Computed values

Calculations on Sn2ZnBeAs4 (I-4) with Boltzmann equation in r²SCAN yield a share of the lattice thermal conductivity that is tunnelling between modes at 300 K by the Boltzmann equation in r2SCAN of 0.25 %, a ratio of the lattice thermal conductivity in r2SCAN at 300 K in the best direction to that in the worst of 1.2, a lattice thermal conductivity in r2SCAN at 300 K in the worst direction of 16.63 W/(m K), a mean width of the phonons, as a share of their frequency, in r2SCAN at 300 K of 0.4 % and a mean lattice thermal conductivity at 300 K by the Boltzmann equation in r2SCAN of 18.39 W/(m K). As measured, MoTe2 (P63/mmc) has a thermal conductivity of 2.5 W/(m K) (single crystal, along c, 300 K, TDTR). Calculations on MoTe2 (P63/mmc) with Boltzmann equation in r²SCAN+rVV10 (remark: relaxed again to a volume 12% larger than its try's) yield a share of the lattice thermal conductivity that is tunnelling between modes at 300 K by the Boltzmann equation in r2SCAN of 0.13 %, a ratio of the best direction's lattice thermal conductivity to the worst's at 300 K by the Boltzmann equation in r2SCAN of 10.80, a lattice thermal conductivity in its worst direction at 300 K by the Boltzmann equation in r2SCAN of 2.42 W/(m K), a mean width of the phonons, as a share of their frequency, at 300 K by the Boltzmann equation in r2SCAN of 0.39 % and a mean lattice thermal conductivity at 300 K by the Boltzmann equation in r2SCAN of 18.25 W/(m K). Experimentally, ZnO (P63mc) has a thermal conductivity of 0.54 W/(cm K) (wurtzite, 300 K). With Boltzmann equation in r²SCAN, we obtain for wurtzite ZnO a share of the lattice thermal conductivity that is tunnelling between modes at 300 K by the Boltzmann equation in r2SCAN of 0.20 %, a ratio of the best direction's lattice thermal conductivity to the worst's at 300 K by the Boltzmann equation in r2SCAN of 1.14, a lattice thermal conductivity in its worst direction at 300 K by the Boltzmann equation in r2SCAN of 46.37 W/(m K), a mean width of the phonons, as a share of their frequency, at 300 K by the Boltzmann equation in r2SCAN of 0.77 %, a mean lattice thermal conductivity at 300 K by the Boltzmann equation in r2SCAN of 48.57 W/(m K) and a mean lattice thermal conductivity in r2SCAN at 300 K in grains of 20 nm of 10.9 W/(m K). Calculations on CuZn2GaS4 (I-42m) with Boltzmann equation in r²SCAN yield a share of the lattice thermal conductivity that is tunnelling between modes at 300 K by the Boltzmann equation in r2SCAN of 1.43 %, a ratio of the best direction's lattice thermal conductivity to the worst's at 300 K by the Boltzmann equation in r2SCAN of 1.05, a lattice thermal conductivity in its worst direction at 300 K by the Boltzmann equation in r2SCAN of 15.76 W/(m K), a mean width of the phonons, as a share of their frequency, at 300 K by the Boltzmann equation in r2SCAN of 2.29 % and a mean lattice thermal conductivity in r2SCAN at 300 K of 16.0 W/(m K). With Boltzmann equation in r²SCAN, we obtain for MoSc6O12 (R-3) a share of the lattice thermal conductivity that is tunnelling between modes at 300 K by the Boltzmann equation in r2SCAN of 19.16 %, a ratio of the best direction's lattice thermal conductivity to the worst's at 300 K by the Boltzmann equation in r2SCAN of 1.34, a lattice thermal conductivity in its worst direction at 300 K by the Boltzmann equation in r2SCAN of 4.32 W/(m K), a mean width of the phonons, as a share of their frequency, at 300 K by the Boltzmann equation in r2SCAN of 3.35 % and a mean lattice thermal conductivity at 300 K by the Boltzmann equation in r2SCAN of 4.80 W/(m K). With Boltzmann equation in r²SCAN, we obtain for Ga2AgSi2As5 (P21) a share of the lattice thermal conductivity that is tunnelling between modes at 300 K by the Boltzmann equation in r2SCAN of 1.27 %, a ratio of the best direction's lattice thermal conductivity to the worst's at 300 K by the Boltzmann equation in r2SCAN of 1.24, a lattice thermal conductivity in its worst direction at 300 K by the Boltzmann equation in r2SCAN of 7.93 W/(m K), a mean width of the phonons, as a share of their frequency, at 300 K by the Boltzmann equation in r2SCAN of 0.74 %, a mean lattice thermal conductivity at 300 K by the Boltzmann equation in r2SCAN of 8.59 W/(m K) and a mean lattice thermal conductivity in r2SCAN at 300 K in grains of 50 nm of 2.1 W/(m K). Calculations on Bi2SnMg4Ca (P63/mmc) with Boltzmann equation in r²SCAN yield a share of the lattice thermal conductivity that is tunnelling between modes at 300 K by the Boltzmann equation in r2SCAN of 4.44 %, a ratio of the best direction's lattice thermal conductivity to the worst's at 300 K by the Boltzmann equation in r2SCAN of 1.66, a lattice thermal conductivity in its worst direction at 300 K by the Boltzmann equation in r2SCAN of 2.01 W/(m K), a mean width of the phonons, as a share of their frequency, at 300 K by the Boltzmann equation in r2SCAN of 1.73 % and a mean lattice thermal conductivity at 300 K by the Boltzmann equation in r2SCAN of 2.90 W/(m K). With Boltzmann equation in r²SCAN+rVV10, we obtain for Sn2Mg2As3P (C2) a share of the lattice thermal conductivity that is tunnelling between modes at 300 K by the Boltzmann equation in r2SCAN of 0.54 %, a ratio of the lattice thermal conductivity in r2SCAN with dispersion forces at 300 K in the best direction to that in the worst of 1.2, a lattice thermal conductivity in r2SCAN with dispersion forces at 300 K in the worst direction of 11.23 W/(m K), a mean width of the phonons, as a share of their frequency, in r2SCAN with dispersion forces at 300 K of 0.9 % and a mean lattice thermal conductivity at 300 K by the Boltzmann equation in r2SCAN of 11.97 W/(m K). With Boltzmann equation in r²SCAN, we obtain for Y2SiO7C (P-1) a share of the lattice thermal conductivity that is tunnelling between modes at 300 K by the Boltzmann equation in r2SCAN of 7.63 %, a ratio of the best direction's lattice thermal conductivity to the worst's at 300 K by the Boltzmann equation in r2SCAN of 1.41, a lattice thermal conductivity in its worst direction at 300 K by the Boltzmann equation in r2SCAN of 4.00 W/(m K), a mean width of the phonons, as a share of their frequency, at 300 K by the Boltzmann equation in r2SCAN of 1.50 % and a mean lattice thermal conductivity in r2SCAN at 300 K of 4.8 W/(m K). With Boltzmann equation in r²SCAN, we obtain for CuLuO2 (P63/mmc) a share of the lattice thermal conductivity that is tunnelling between modes at 300 K by the Boltzmann equation in r2SCAN of 3.08 %, a ratio of the best direction's lattice thermal conductivity to the worst's at 300 K by the Boltzmann equation in r2SCAN of 1.34, a lattice thermal conductivity in r2SCAN at 300 K in the worst direction of 17.8 W/(m K), a mean width of the phonons, as a share of their frequency, at 300 K by the Boltzmann equation in r2SCAN of 1.51 % and a mean lattice thermal conductivity at 300 K by the Boltzmann equation in r2SCAN of 19.86 W/(m K). Calculations on WLu6O12 (R-3) with Boltzmann equation in r²SCAN yield a share of the lattice thermal conductivity that is tunnelling between modes at 300 K by the Boltzmann equation in r2SCAN of 11.49 %, a ratio of the best direction's lattice thermal conductivity to the worst's at 300 K by the Boltzmann equation in r2SCAN of 1.31, a lattice thermal conductivity in its worst direction at 300 K by the Boltzmann equation in r2SCAN of 3.72 W/(m K), a mean width of the phonons, as a share of their frequency, at 300 K by the Boltzmann equation in r2SCAN of 2.46 % and a mean lattice thermal conductivity in r2SCAN at 300 K of 4.1 W/(m K). With Boltzmann equation in r²SCAN, we obtain for VCsN2 (Cmce) a share of the lattice thermal conductivity that is tunnelling between modes at 300 K by the Boltzmann equation in r2SCAN of 6.01 %, a ratio of the best direction's lattice thermal conductivity to the worst's at 300 K by the Boltzmann equation in r2SCAN of 7.97, a lattice thermal conductivity in its worst direction at 300 K by the Boltzmann equation in r2SCAN of 0.84 W/(m K), a mean width of the phonons, as a share of their frequency, at 300 K by the Boltzmann equation in r2SCAN of 1.99 % and a mean lattice thermal conductivity in r2SCAN at 300 K of 4.2 W/(m K). When MgF2 (P42/mnm) is measured, the thermal conductivity is 0.151 W/(cm K) (293 K). With Boltzmann equation in r²SCAN, we obtain for MgF2 (Pa-3) a share of the lattice thermal conductivity that is tunnelling between modes at 300 K by the Boltzmann equation in r2SCAN of 9.00 %, a ratio of the best direction's lattice thermal conductivity to the worst's at 300 K by the Boltzmann equation in r2SCAN of 1.00, a lattice thermal conductivity in its worst direction at 300 K by the Boltzmann equation in r2SCAN of 9.76 W/(m K), a mean width of the phonons, as a share of their frequency, in r2SCAN at 300 K of 1.7 % and a mean lattice thermal conductivity at 300 K by the Boltzmann equation in r2SCAN of 9.76 W/(m K). Calculations on TaY3O7 (C2221) with Boltzmann equation in r²SCAN yield a share of the lattice thermal conductivity that is tunnelling between modes at 300 K by the Boltzmann equation in r2SCAN of 26.95 %, a ratio of the best direction's lattice thermal conductivity to the worst's at 300 K by the Boltzmann equation in r2SCAN of 1.49, a lattice thermal conductivity in its worst direction at 300 K by the Boltzmann equation in r2SCAN of 2.12 W/(m K), a mean width of the phonons, as a share of their frequency, at 300 K by the Boltzmann equation in r2SCAN of 4.24 % and a mean lattice thermal conductivity at 300 K by the Boltzmann equation in r2SCAN of 2.48 W/(m K). In experiments on MgSiN2 (Pna21), the thermal conductivity is 21.9 W/(m K) (ceramic). With Boltzmann equation in r²SCAN+rVV10, we obtain for orthorhombic MgSiN2 (Pna21) a share of the lattice thermal conductivity that is tunnelling between modes at 300 K by the Boltzmann equation in r2SCAN of 0.53 %, a ratio of the best direction's lattice thermal conductivity to the worst's at 300 K by the Boltzmann equation in r2SCAN of 1.15, a lattice thermal conductivity in its worst direction at 300 K by the Boltzmann equation in r2SCAN of 54.49 W/(m K), a mean width of the phonons, as a share of their frequency, at 300 K by the Boltzmann equation in r2SCAN of 0.40 %, a mean lattice thermal conductivity at 300 K by the Boltzmann equation in r2SCAN of 59.64 W/(m K) and a mean lattice thermal conductivity in r2SCAN with dispersion forces at 300 K in grains of 20 nm of 10.6 W/(m K). Calculations on In2TeSe4 (I4/m) with Boltzmann equation in r²SCAN+rVV10 yield a share of the lattice thermal conductivity that is tunnelling between modes at 300 K by the Boltzmann equation in r2SCAN of 2.39 %, a ratio of the best direction's lattice thermal conductivity to the worst's at 300 K by the Boltzmann equation in r2SCAN of 1.35, a lattice thermal conductivity in its worst direction at 300 K by the Boltzmann equation in r2SCAN of 2.93 W/(m K), a mean width of the phonons, as a share of their frequency, at 300 K by the Boltzmann equation in r2SCAN of 1.90 % and a mean lattice thermal conductivity in r2SCAN with dispersion forces at 300 K of 3.3 W/(m K).